First-principles data

When Hf3TiC4 [R-3m, #166] is calculated with SevenNet-l3i5 (machine-learned potential), the polycrystalline shear modulus in the Voigt-Reuss-Hill approximation is 174.8 GPa, the Hill-averaged Young's modulus is 423.0 GPa, the elastic stiffness coefficient c11 is 476.8 GPa, the elastic stiffness coefficient c12 is 126.9 GPa, the elastic stiffness coefficient c13 is 136.6 GPa and the elastic stiffness coefficient c33 is 434.3 GPa.
When 2H-Ag is calculated with PW91, the volume is 18.1 A^3/atom. When it is measured, the volume is 17.81 Å³/atom (diffraction).
When Ge4STeSe2 [Pm] is calculated with GW (G0W0 from PBE), the calculated electronic band gap is 1.05 eV.
When a (001) slab of karrooite (MgTi2O5) [Cmcm, #63] (10.0 Å film) is calculated with SevenNet-l3i5 (machine-learned potential), the E_surf is 1.04 J m-2.
We ran DFT (PBEsol) on NbSi2C3(11-20) [P3m1, #156] (6.3 Å film) and found that its conduction band minimum below the vacuum level is 4.21 eV.
When a neutral missing Cs atom (v(Cs)) in Laves phase CsBi2 (24-atom cell) is calculated with r2SCAN+D3(BJ) (remark: doubtful), the density of states within about 0.4 eV of the Fermi energy is 0.361 states/eV per atom.
We ran DFT (PBEsol) on substitutional Si on the Ga site (Si(Ga)) (site 3 of 3) in Ga3AlO6 [R3, #146] (1 in 12) and found that its calculated largest eigenvalue gap in the neighborhood of the Fermi level is 3.128 eV and its calculated energy separation between the highest filled and lowest empty states is 0.000 eV. In the lab, Al0.5Ga1.5O3 (alloy, monoclinic beta, C2/m) shows a band gap of 5.15 eV (film, XPS energy loss onset).
We ran PET-OMat-S (machine-learned potential) on the (001) surface of NaTl [Fd-3m] (5.6 Å film) and found that its E_surf is 0.31 J m-2.